Computed values

DFT-PBE predicts that a sheet of NbMoS4 has a work function φ of 5.89 eV. DFT-PBEsol gives Ni2CoRh in C2/m a crystallographic density Dx of 10.20 g cm⁻³, an average nearest-neighbor distance of 2.484 Å, a lattice constant a of 8.362 Å, a b of 2.548 Å, a lattice parameter c of 4.340 Å and a lattice parameter β (conventional cell) of 100.6 degrees. PBE+D3(BJ) predicts that SnCuTeSe in R3m has an average DOS within approximately ±0.2 eV of the Fermi level of 0.394 states/eV per atom and a ⟨vF⟩ of 6.985 10⁵ m/s. HSEsol predicts that Al4ScBN6 in P3m1 has a theoretical minimum vertical band gap of 3.545 eV. PBE+D2 predicts that CdZrCSe in P3m1 (+1% uniaxial strain along [0001]) has a strain energy of 0.417 meV atom⁻¹ and a longitudinal stress in uniaxial tension (+) or compression (−) of 0.621 GPa. DFT-PBEsol gives In2GaAlO6 in R3 (+1.5% biaxial strain in the (11-20) plane, other dimensions held) a strain energy of 5.809 meV atom⁻¹ and an avg. in-plane stress (+ = tension) of 5.961 GPa. DFT-PBEsol gives AlIn2N3 in Cmc2_1 ((100) in-plane biaxial strain of +0.75%) a hole effective mass mh* harmonically averaged over directions of 0.258 m_0, a strain energy of 1.272 meV atom⁻¹ and an avg. in-plane stress (+ = tension) of 2.192 GPa. MACE-MPA-0 (machine-learned potential) predicts that pentlandite nonacobalt octasulfide ((001) in-plane biaxial strain of +2.25%) has a volume of 14.2 Å3/atom. When unstrained Co9S8 (Fm-3m) is measured, the volume is 14.39 Å³/atom (diffraction). DFT (r2SCAN) predicts that La2NiSiO6 in P4/mmm (remark: not the ground state; doubtful) has a volume of 11.1 Å3/atom. DFT (r2SCAN) gives Al3GaAs4 in P-43m (+4.5% biaxial strain in the (111) plane) a theoretical minimum vertical band gap of 0.879 eV. In experiments on unstrained Ga0.25Al0.75As (alloy, F-43m), the smallest direct gap is 2.42 eV (300 K, Schottky barrier photoresponse). hybrid DFT (HSE06) gives Al2NP in R3m (uniaxial strain ε = +0.5% along [1-100]) a theoretical band gap of 0.29 eV. PET-OMat-S (machine-learned potential) predicts that AlGaNP in P3m1 has a G_VRH of 61.07 GPa, a Young's modulus E in the Hill approximation of 154.8 GPa, an elastic stiffness c11 of 193.1 GPa, an elastic stiffness c12 of 66.23 GPa, an elastic stiffness c13 of 63.18 GPa and an elastic stiffness c33 of 231.2 GPa. DFT (r2SCAN) predicts that cubic calcium titanium oxide ((001) in-plane biaxial strain of -1%) has a strain energy of 3.074 meV atom⁻¹ and an avg. in-plane stress (+ = tension) of -4.399 GPa. DFT (LDA) predicts that HfTiZr2O8 in P-42m (-3% uniaxial strain along [001], other dimensions held) has a theoretical band gap of 3.34 eV. Stillinger-Weber (force field) gives wurtzite gallium(III) nitride in P6_3mc ((11-20) in-plane biaxial strain of +3%) a lowest optical-branch frequency at the BZ center (negative for an imaginary mode) of 169.1 1/cm. GFN1-xTB (tight binding) predicts that ordered MoS1.25Se0.75 in Pm ((001) in-plane biaxial strain of -2.4%) (remark: doubtful: it relaxed to a cell whose proportions differ from the given one's by over 8%) has a strain energy of 12.13 meV atom⁻¹ and an avg. in-plane stress (+ = tension) of -4.497 GPa. DFT-PBEsol predicts that Pb2ZrTiO6 in P4mm (remark: without LO-TO splitting) has a top zone-centre optical mode of 783 1/cm. DFT-PBE gives gray tin (tin) (at p = 3 GPa) a volume of 34.3 Å3/atom. Experiment gives Sn (Fd-3m) at ambient pressure a volume of 34.19 Å³/atom (diffraction). SevenNet-0 (machine-learned potential) gives ordered Ge0.5SiSn0.5C in P3m1 (+1.6% [11-20] uniaxial strain, lateral dimensions fixed) a strain energy of 2.237 meV atom⁻¹ and a longitudinal stress in uniaxial tension (+) or compression (−) of 2.842 GPa. DFT-PBE predicts that ordered InGa0.5Al0.5S3 in P-6m2 (at p = 2 GPa) has a theoretical band gap of 0.53 eV. PBE0@PBE gives aluminium oxide (Al2O3) in R-3 a theoretical band gap of 8.34 eV. When Al2O3 (α, R-3c) is measured, the band gap is 8.8 eV (300 K). DFT-PBE predicts that ordered Sn0.5Si0.5O2 in Pmmm has a lattice constant a of 2.972 Å, a b of 6.431 Å, a lattice parameter c of 6.551 Å, a crystallographic density Dx of 5.591 g cm⁻³, an average nearest-neighbor distance of 1.895 Å and a min. Sn–1NN distance of 1.975 Å. DFT (r2SCAN) gives BaFe2P2O8 in P-1 (+1.6% uniaxial strain along [010]) a maximum local spin moment of 3.645 μ_B, a strain energy of 0.476 meV atom⁻¹ and a longitudinal stress in uniaxial tension (+) or compression (−) of -1.334 GPa. As measured, unstrained BaFe2P2O8 (R-3) has an ordered moment of 5 μB (for Fe, powder neutron diffraction). DFT-PBE predicts that an isolated sheet of BiZnSbTe4 has a VBM depth below vacuum of 4.72 eV.